According to DFT (PBEsol), BaCaF4 (No. 166) (remark: without LO-TO splitting) has a maximum zone-center phonon frequency (no LO-TO splitting) of 325 1/cm.
At the PET-OMAD-S (machine-learned potential) level, SnO2 (No. 155) (remark: without LO-TO splitting) shows a maximum zone-center phonon frequency (no LO-TO splitting) of 841 1/cm. As measured, SnO2 (rutile, P42/mnm) has a highest zone-centre phonon of 776 cm⁻¹ (single crystal, B2g, Raman).
According to PET-OMat-S (machine-learned potential), YPt2Ga2 (No. 139) (remark: without LO-TO splitting) has a maximum zone-center phonon frequency (no LO-TO splitting) of 267 1/cm.
At the DFT (PBEsol) level, Ta2AsP (No. 187) (uniaxial strain ε = +1% along [11-20]) (remark: without LO-TO splitting) shows a maximum zone-center phonon frequency (no LO-TO splitting) of 379 1/cm.
At the PET-MAD-S 1.6 (machine-learned potential) level, InGaSeTe (No. 69) (remark: without LO-TO splitting) shows a maximum zone-center phonon frequency (no LO-TO splitting) of 259 1/cm.
At the r2SCAN+D3(BJ) level, AlSe (No. 12) (remark: without LO-TO splitting) shows a maximum zone-center phonon frequency (no LO-TO splitting) of 472 1/cm.
According to PET-OMAD-S (machine-learned potential), CdSnPSb (No. 160) (remark: without LO-TO splitting) has a maximum zone-center phonon frequency (no LO-TO splitting) of 273 1/cm.
According to PET-OMat-S (machine-learned potential), Co4NiSi10 (No. 12) (remark: without LO-TO splitting) has a maximum zone-center phonon frequency (no LO-TO splitting) of 382 1/cm.
According to DFT (r2SCAN), Mg3SSe2 (No. 119) (remark: without LO-TO splitting) has a maximum zone-center phonon frequency (no LO-TO splitting) of 359 1/cm.
According to DFT (PBEsol), RuAl2 (No. 139) (under uniaxial strain of +2% in the [100] direction, other dimensions fixed) (remark: without LO-TO splitting) has a maximum zone-center phonon frequency (no LO-TO splitting) of 442 1/cm.
According to DFT-LDA, 2H-CuAlO2 (No. 194) (remark: without LO-TO splitting) has a maximum zone-center phonon frequency (no LO-TO splitting) of 862 1/cm. Experimentally, CuAlO2 (rhombohedral delafossite, R-3m) has a highest zone-centre phonon of 767.2 cm⁻¹ (Raman spectroscopy).
According to DFT-LDA, KAlF4 (No. 119) (remark: without LO-TO splitting) has a maximum zone-center phonon frequency (no LO-TO splitting) of 772 1/cm.
At the r2SCAN+rVV10 level, Hf3Zr2Se10 (No. 164) (+1% isotropic strain within the (0001) plane) (remark: without LO-TO splitting) shows a maximum zone-center phonon frequency (no LO-TO splitting) of 262 1/cm.
At the DFT (PBEsol) level, Pb2ScTaO6 (No. 123) (remark: without LO-TO splitting) shows a maximum zone-center phonon frequency (no LO-TO splitting) of 762 1/cm. Experiment gives Pb2ScTaO6 (Fm-3m) a highest zone-centre phonon of 823 cm⁻¹ (single crystal, Raman scattering).
At the MACE-MPA-0 (machine-learned potential) level, In4GaAl2As7 (No. 160) (remark: without LO-TO splitting) shows a maximum zone-center phonon frequency (no LO-TO splitting) of 332 1/cm.
At the DFT-LDA level, rutile GeO2 (at p = 4 GPa) (remark: without LO-TO splitting) shows a maximum zone-center phonon frequency (no LO-TO splitting) of 862 1/cm. In experiments on GeO2 (rutile, P42/mnm) at ambient pressure, the highest zone-centre phonon is 870 cm⁻¹ (B2g Raman).